At the r²SCAN+SOC level, Be6Hg2Mg3ZnTe12 (Cm) shows a calculated VBM–CBM gap of 0.99 eV.
According to revM06, MgGaAlSe2Te2 (C2) has a calculated VBM–CBM gap of 3.95 eV.
According to hybrid DFT (HSE06), Li3NbO4 (C2/m) has a calculated VBM–CBM gap of 3.81 eV.
When Mo0.25W0.75S2 (alloy, P63/mmc) is measured, the optical gap is 1.9 eV (1 layer, reflectance contrast at room temperature). According to HSEsol, W3MoS8 (Pm) has a calculated VBM–CBM gap of 1.47 eV.